crystal; symmetry; case; functional; remark; result; experiment
ZrHfCa2Sb3P; Pm, monoclinic; -; PBEsol; -; "longitudinal speed of sound in a polycrystal 4.265 km/s; transverse speed of sound in a polycrystal 2.376 km/s; elastic Debye temperature 268.5 K"; -
high-temperature hexagonal barium aluminate; -; under uniaxial strain of +0.75% in the [1-100] direction; rigid-ion Morse (force field); -; volume 14.8 Å³ per atom; unstrained BaAl2O4 (P6322): volume 14.82 Å³/atom (diffraction)
TiWGe2Si2; F222; -; HSE06; -; volume 14.5 Å³ per atom; -
Co2BaC2; I4/mmm, tetragonal; -; PBEsol; -; bulk modulus 143 GPa; -
Hf2Au3Li; P4mm; -; LDA; -; volume 17.0 Å³ per atom; -
Ag5Al; P4/mmm; -1.5% uniaxial strain along [100]; r²SCAN; -; "density of states within about 0.2 eV of the Fermi level 0.271 states/eV per atom; energy relative to the unstrained cell 1.213 meV/atom; uniaxial stress, positive in tension -1.739 GPa"; -
BaLaCu4; P6/mmm; -; PBEsol; -; "shear modulus (Hill average) 16.84 GPa; Young's modulus (Hill average) 45.93 GPa; elastic constant C11 85.50 GPa; elastic constant C12 53.25 GPa; elastic constant C13 43.36 GPa; elastic constant C33 64.64 GPa"; -
Cu2NiPbO4; P2/m; -; r²SCAN; not the ground state; net magnetic moment 0.25 μB per atom; -
VSi; P2_13, cubic; -; HSE06; without LO-TO splitting; highest zone-center phonon frequency 481 cm⁻¹; -
CuBiSeO; P4/nmm, tetragonal; ε_biax = +1.5% in the (001) plane; PBEsol; -; "energy relative to the unstrained cell 3.193 meV/atom; mean in-plane stress, positive in tension 1.977 GPa"; -
Zn2Mg3S3Se2; R3m, rhombohedral; -; AM05; -; volume 22.7 Å³ per atom; -
Ga2CoNb; P4/mmm, tetragonal; using the VCoGa2 cell parameters; r²SCAN; -; "mean distance to the nearest neighbour 2.484 Å; mean distance from the Nb site to its 12 nearest neighbours 2.752 Å"; -